* orthorhombic PtRe (#51), (011) slab: PBE work function 5.20 eV
* BeCo2O4 (P-3m1): r2SCAN shear modulus 141 GPa, Young's modulus 353 GPa
* tetragonal ZrCu4S4 (#121): r2SCAN+rVV10 magnetic moment 0.00 μB per atom
* B2 AlY, (100) slab: r2SCAN+rVV10 surface energy 1.59 J/m²
* selenium in +1%-strained Al28Ga20N48: HSE (32% exact exchange) energy over the unstrained binaries 8 meV per cation
* Tl3PaSe4 (I-43m): r2SCAN+rVV10 density 7.87 g/cm³, energy above competing phases 201 meV/atom, cohesive energy 3.83 eV/atom
* rhombohedral Ti2AlAgO6 (#148): r2SCAN density 4.95 g/cm³, cohesive energy 6.07 eV/atom
* cubic Cd2AuPd (#225): PBE magnetic moment 0.00 μB per atom
* H/F-terminated Si surface made up of H-Si-Si-F dimers: VASP (PBE, initial state) Si 2p shift of the right atom 0.76 eV
* monoclinic yttrium(III) telluride (#12): HSE06 magnetic moment 0.00 μB per atom
* cubic TlRh3C (#221): r2SCAN theoretical band gap 0.00 eV
* GaP with Mg impurities at 10^17.05 cm⁻³, grown at 850 °C under conditions corresponding to 0.55 on a scale from anion-poor (0) to anion-rich (1): VASP (PBEsol with hybrid band edges) log10 of the holes per cm³ 17.03, acceptor level 0.0392 eV, log10 of the compensating charge per cm³ 13.79, supersaturation -0.345 eV
* tetragonal FePrSi (#129): PBEsol formation energy -0.60 eV per atom
* Pd/Pt(111), 150 °C: RPBE d-band centre -1.83 eV, lowest exchange energy with the second layer -0.05 eV, CO adsorption energy -1.53 eV
* GdPdAl (P-62m): r2SCAN formation energy -0.85 eV per atom
* rhombohedral SnRhTe2 (#166): r2SCAN magnetic moment 0.00 μB per atom
* PbAs2O6 (P-31m), (0001) surface: r2SCAN+rVV10 ionisation energy by the slab's functional 5.30 eV, electron affinity by the slab's functional 2.31 eV
* tetragonal Ir9Y8Na3 (#123), (001) slab: r2SCAN+rVV10 surface energy 0.24 J/m²
* BP with Si impurities at 10^17.4 cm⁻³, grown at 1100 °C under conditions corresponding to 0 on a scale from anion-poor (0) to anion-rich (1): VASP (PBEsol) (remark: in holes, at the solubility limit) log10 of the doping limit per cm³ 19.66
* Tl knocked out of InP at −1.72% strain: PBEsol with the dimer method barrier against return 0.339 eV
* trigonal IrBa2 (#164): PBE magnetic moment 0.00 μB per atom
* trigonal Y2CF2 (#164): HSE06 theoretical least direct gap 2.15 eV
* trigonal GaBaSiH (#156): r2SCAN+rVV10 volume 20.5 Å³ per atom; vs measured: volume = 21.11 Å³/atom (diffraction)
* monoclinic lanthanum oxysulfate (#15): an optimally tuned hybrid (PBE-based, with a spin-orbit correction) theoretical excess of the least direct gap over the band gap, by the optimally tuned hybrid 0.18 eV
* rhombohedral Cd2GeI6 (#166): DD-r2SCANH with spin-orbit coupling excess of the least direct gap over the band gap by DD-r2SCANH 0.19 eV
* orthorhombic aluminum antimonate (#65): optB86b-vdW magnetic moment 0.00 μB per atom
* trigonal Hf10ScN12 (#162), (2-1-11) slab: r2SCAN surface energy 2.07 J/m²
* tetragonal AuPdZr (#107), (110) slab: PET-MAD (on structures that it relaxed, not DFT) barrier to splitting gaseous H2 by a learned potential, which relaxed the structures 0.07 eV, barrier to splitting adsorbed H2 by a learned potential, which relaxed the structures 0.45 eV
* cubic IrPS (#198): r2SCAN density 9.31 g/cm³, energy above competing phases 14 meV/atom, cohesive energy 5.36 eV/atom; vs measured: IrPS (pyrite type): density = 9.4 g/cm³ (298 K, X-ray density)
* AlGaN:Si (Al content 90%, Si concentration 10^18.7 cm⁻³, T_growth = 1120 °C, Δμ(N) = −0.18 eV): HSE (32% exact exchange) defect energies with charge neutrality log10 of the free electrons per cm³ 15.28, supersaturation of the donor 0.294 eV
* trigonal PtAg2F6 (#147): r2SCAN formation energy -1.45 eV per atom
* tetragonal ThSrOS2 (#129): r2SCAN+rVV10 density 6.19 g/cm³, cohesive energy 6.35 eV/atom